DFT results

## VBO₄ in I4̄, temperature: 1200
PET-MAD corrected by r2SCAN results
mean linear thermal expansion from 300 K to 1200 K in dynamics under a potential corrected by DFT: 6.4 10⁻⁶/K
size of the mean linear thermal expansion from 300 to 1200 K: 6.4 10⁻⁶/K

## ordered FeSe₀.₅S₀.₅ in P6̄m2
r2SCAN results
largest atomic moment: 3.28 μB
magnetisation: 0.00 T
size of the spin polarisation at Fermi level: 0.0 %

## Pb₃CuO₃Br₂ in C2/m
r2SCAN results
calculated band gap: 1.34 eV

## TiNbCSe in Pnma
PBE results
volume: 14.2 Å³/atom

## VO₂ (vanadium dioxide) in Pnma
PBE results
formation energy: -2.21 eV/atom
lab value: V2O4 (P21/c): formation enthalpy = -342 kcal/mol (298 K)

## NiInF₃ in Pm3̄m
r2SCAN+U results
density: 5.63 g/cm³
energy above competing phases: 193 meV/atom

## NaMo₂O₄ in P2/m, element: Li
r2SCAN+U results
mean binding energy of Li in the voids: 2.62 eV per atom
mean voltage on filling with Li: 2.62 V
swelling on filling with Li: -6.2 %
Li atoms taken up per formula unit: 1
energy above rivals once filled with Li: 15 meV per atom

## CoRuF6 in R-3
r2SCAN results
largest atomic moment: 2.64 μB
magnetisation: 0.00 T

## Zr₄GeTe₂ in I4/mcm
PBE results
density: 7.22 g/cm³
energy above competing phases: 79 meV/atom
cohesive energy: 5.53 eV/atom
states at Fermi level: 0.65 per eV per atom

## RbSbBrF₃ in P1̄
PBE results
density: 3.87 g/cm³
energy above competing phases: -5 meV/atom
cohesive energy: 3.57 eV/atom
lab value: density = 4.23 g/cm³ (triclinic, single crystal, measured density)

## CmRu₂Si₂ in I4/mmm
r2SCAN results
density: 9.93 g/cm³
energy above competing phases: -160 meV/atom
cohesive energy: 6.04 eV/atom
states at Fermi level: 0.46 per eV per atom

## Cs₂CaFeZr₂F₁₄ in Amm2
r2SCAN+U results
remark: the magnetic order is undecided
largest atomic moment: 3.54 μB
magnetisation: 0.00 T
lead of parallel spins over the best other order: 0.0 meV per magnetic atom

## Ba₃Hg₂Cd₆Zn₄ in I4/mmm
PBEsol results
density: 7.76 g/cm³
states at Fermi level: 0.66 per eV per atom

## CsLuCdTe₃ in Cmcm
HSE06 results
volume: 38.0 Å³/atom
lab value: volume = 36.40 Å³/atom (293 K, diffraction)

## GeAs (germanium arsenide) in Cm
r2SCAN+D4 results
magnetic moment: 0.00 μB/atom

## ThSi2 in I41/amd
r2SCAN results
shear modulus: 44 GPa
Young's modulus: 117 GPa